Simulation summary

## orthorhombic La<sub>2</sub>Rh<sub>3</sub>Sn<sub>5</sub> [Ibam]
GGA-PBE results
volume: 23.1 Å³ per atom
expt.: volume = 22.12 Å³/atom (diffraction)

## trigonal Eu<sub>2</sub>Be<sub>3</sub>SiP<sub>2</sub> [P3m1]
r2SCAN meta-GGA results
energy of formation: -0.69 eV per atom

## tetragonal Dy<sub>3</sub>Al<sub>2</sub> [P4<sub>2</sub>/mnm], spin polarisation off
GGA-PBE results
energy of formation: -0.33 eV per atom

## Ca2CoTaO6 [P21/m]
r2SCAN+U results
theoretical band gap: 1.89 eV

## alpha-titanium silicocarbide
GGA-PBE results
energy of formation: -0.84 eV per atom

## tetragonal CsMnF<sub>4</sub> [P4/mmm]
r2SCAN+U results
net moment: 0.00 μB per atom

## Rb2Mn3S4 [Cm]
r2SCAN meta-GGA results
net moment: 0.00 μB per atom

## orthorhombic technetium(III) bromide [Fddd]
r2SCAN+rVV10 results
energy of formation: -0.50 eV per atom

## Y7Fe6Co16 [Fm-3m]
r2SCAN meta-GGA results
largest atomic moment: 2.84 μB
magnetisation: 0.95 T
size of the spin polarisation at Fermi level: 53 %
lead of parallel spins over the best other order: 109 meV per magnetic atom

## CdGaAlTe4 [I-4]
r2SCAN meta-GGA results
theoretical band gap: 1.68 eV

## RbKC2 [Pnma]
HSE06 hybrid DFT results
theoretical least direct gap: 5.06 eV

## Sr9Ca4 [I4/m], no spin
GGA-PBE results
energy of formation: 0.02 eV per atom

## triclinic Na<sub>13</sub>Ni<sub>7</sub>O<sub>20</sub> [P-1]
r2SCAN+U results
remark: the magnetic order is undecided
largest atomic moment: 1.10 μB
magnetisation: 0.03 T
lead of parallel spins over the best other order: 0.0 meV per magnetic atom

## cubic Mn<sub>2</sub>Ni<sub>6</sub>H [Fm-3m], transition: Curie
PBE linear response, Monte Carlo results
Curie temperature by linear response: 841 K

## trigonal TlAu<sub>3</sub>Se<sub>2</sub> [P-3m1]
HSE06 hybrid DFT results
theoretical band gap: 1.23 eV

## monoclinic LiBeH<sub>3</sub> [C2/c]
r2SCAN meta-GGA results
volume: 7.8 Å³ per atom
expt.: LiBeH3 (Pnma): volume = 6.30 Å³/atom (diffraction)

## NaCrVF6 [Pc]
r2SCAN meta-GGA results
density: 3.56 g/cm³
energy above competing phases: 15 meV/atom
cohesive energy: 4.69 eV/atom

## tetragonal PmZnSbO [P4/nmm]
GGA-PBEsol results
volume: 19.9 Å³ per atom

## cubic MnRu<sub>4</sub>Si<sub>3</sub> [Im-3m]
GGA-PBE results
theoretical band gap: 0.00 eV

## Li2Ni3RhO6 [C2/m]
r2SCAN+U results
density: 5.93 g/cm³
energy above competing phases: 19 meV/atom

## rhombohedral Ti<sub>2</sub>PTe<sub>2</sub> [R-3m]
r2SCAN+D3 results
volume: 21.8 Å³ per atom

## tetragonal Rb<sub>2</sub>MgZnBr<sub>6</sub> [P4/m]
HSE06, on r2SCAN's cells results
HSE06 gap's slope with pressure: 162.6 meV per GPa
slope of the HSE06 band gap with the logarithm of the volume: -4.94 eV

## tetragonal Na<sub>2</sub>MgC<sub>4</sub> [I-4m2]
r2SCAN meta-GGA results
net moment: 0.00 μB per atom

## Ba3LaTa3O12 [R3m]
HSE06 hybrid DFT results
theoretical least direct gap: 4.77 eV